Compound, Space group, Case, Theory, Remark, Result, experimental value
BaPbHfZrO₆, Pmmm, -, DFT (r2SCAN), -, mean separation ⟨d⟩ between zirconium and its 6 closest neighbors 2.090 Å, -
ordered Ta₀.₅Nb₀.₅C, P3̄m1, "niobium-site bismuth, 1 in 8", LAK, -, density of electronic states g(E) within roughly 0.4 eV on either side of the Fermi level 0.314 states/eV per atom, -
nisbite (NiSb₂), -, "(001) surface, 7.8 Å film", DFT-PBE, -, average nearest-neighbor distance 2.485 Å; height difference between the highest and lowest nuclei in the film 5.760 Å; minimum distance between any two atoms 2.462 Å, -
orthorhombic Ni₂Ge (010) surface, -, 7.6 Å film, DFT-PBEsol, -, average nearest-neighbor distance 2.352 Å; height difference between the highest and lowest nuclei in the film 6.013 Å; minimum distance between any two atoms 2.321 Å, -
MgSnZn₆O₈, Cm, -, DFT-PBEsol, doubtful: the cell and its end members may not have kept one structure, enthalpy of mixing ΔH_mix from the Cm end members MgZn₃O₄ and SnZn₃O₄ 27.17 meV atom⁻¹, -
Zn4CdS5, I-4m2, "Li substituting for Zn (site 1 of 2), 25% Li", DFT (r2SCAN), -, calculated largest Eg near the Fermi energy 2.535 eV; calculated highest occupied to lowest unoccupied eigenvalue gap 0.000 eV, "Zn4CdS5 (alloy, F-43m): band gap 3.25 eV (film, 190 nm, optical absorption)"
CaZrTe₃, Pnma, -, DFT-PBE, -, E_f -1.10 eV/atom, -
HfTi2N3, I4/mmm, "neutral N vacancy (next to 4 Hf and 2 Ti), 30-atom cell", optB88-vdW, -, density of electronic states g(E) within roughly 0.4 eV on either side of the Fermi level 0.406 states/eV per atom, -